Task: estimate the HSE result for HfTa2Nb2 (P-1).
Answer: calculated energy gap 0.0 eV

Task: estimate the GGA-PBEsol result for CdAc2O4 (I4/mmm) (on the lattice of MgAc2O4).
Answer: calculated energy gap 0.0 eV

Q: What does rMS-RPBEl give for SrZn5 (F-43m)?
A: The calculated energy gap is 0.0 eV.

Q: What does HSE give for SrAg2Ga (R-3m) (+1.6% uniaxial strain along [1-100])?
A: The calculated energy gap is 0.0 eV.

Task: estimate the GGA-PBEsol result for CuBiW2O8 (P1).
Answer: calculated energy gap 1.2 eV
As measured, it has a band gap of 1.8 eV (powder, UV-visible absorption).

Q: What does TASK give for Al4P2AsSb (R3m)?
A: The calculated energy gap is 1.0 eV.

Task: estimate the HSE result for CsKRb2Li4Te4 (I4mm).
Answer: calculated energy gap 3.1 eV

Q: What does GGA-PBEsol give for cubic tetranickel nitride (-1.2% biaxial strain in the (001) plane)?
A: The calculated energy gap is 0.0 eV.

Q: What does DD-RSH-CAM+SOC give for CsClF6 (R-3) (+1.6% biaxial strain in the (0001) plane, other dimensions held)?
A: The calculated energy gap is 7.1 eV.

Q: What does HSE give for Au2SiBi2 (P21/m)?
A: The calculated energy gap is 0.0 eV.

Task: estimate the HSE result for MgCu5 (P-62m).
Answer: calculated energy gap 0.0 eV

Task: estimate the r2SCAN+rVV10 result for NiAu4Cu (P4/mmm).
Answer: calculated energy gap 0.0 eV

Q: What does WC give for KCd2InSe4 (I-42m) (+3% biaxial strain in the (001) plane) (remark: doubtful: it relaxed to a cell whose proportions differ from the given one's by over 8%)?
A: The calculated energy gap is 0.0 eV.

Task: estimate the LAK result for Cs2NaLuBr6 (Fm-3m) (on the lattice of Cs2NaLuCl6).
Answer: calculated energy gap 5.1 eV

Task: estimate the GGA-PBEsol result for Li3CeBi2 (P-3m1) (-0.75% biaxial strain in the (10-10) plane).
Answer: calculated energy gap 0.0 eV

Q: What does HSE give for CuHf2Sb3 (P-4m2)?
A: The calculated energy gap is 0.0 eV.

Q: What does DFT-LDA give for Ru3Si2 (P-3m1)?
A: The calculated energy gap is 0.0 eV.

Q: What does TPSSh give for In2GaAl2P5 (I-4m2)?
A: The calculated energy gap is 2.2 eV.

Q: What does r2SCAN+D4+SOC give for GaClBr2 (P1)?
A: The calculated energy gap is 3.0 eV.

Task: estimate the HSEsol+SOC result for CdZn3Te4 (Pm) (on the lattice of MgZn3Te4).
Answer: calculated energy gap 1.6 eV

Q: What does HSE give for ZnCdAl4O8 (C2/m)?
A: The calculated energy gap is 4.4 eV.

Task: estimate the r2SCAN+rVV10+SOC result for Ni4TeS3 (Pm) (-0.75% uniaxial strain along [100]).
Answer: calculated energy gap 0.0 eV

Q: What does r²SCAN give for LiAuH2 (R-3m) (-3% uniaxial strain along [0001])?
A: The calculated energy gap is 0.8 eV.

Q: What does HSE give for Ti3WAl4 (C2)?
A: The calculated energy gap is 0.0 eV.

Q: What does HISS give for Ga4Al2SbAs5 (C2)?
A: The calculated energy gap is 0.0 eV.

Task: estimate the GGA-PBEsol result for TaNb5N6 (P-62m).
Answer: calculated energy gap 0.0 eV

Q: What does v2-sregTM give for Mg2CdZnO4 (R-3m) (+2% uniaxial strain along [0001])?
A: The calculated energy gap is 1.9 eV.

Q: What does r²SCAN give for GaAlIn2N4 (Pc)?
A: The calculated energy gap is 1.5 eV.

Task: estimate the r2SCAN0+SOC result for Ga2AlBP4 (R3m).
Answer: calculated energy gap 2.5 eV

Task: estimate the HSE result for Sn3GeSi6 (R3m) (+2.25% shear strain between [0001] and [11-20]).
Answer: calculated energy gap 0.4 eV

Task: estimate the RS-DDH result for GaAl2Sb3 (P3m1) (at 2 GPa).
Answer: calculated energy gap 1.1 eV

Task: estimate the HSE result for BaTa2Se6 (P-31m).
Answer: calculated energy gap 1.8 eV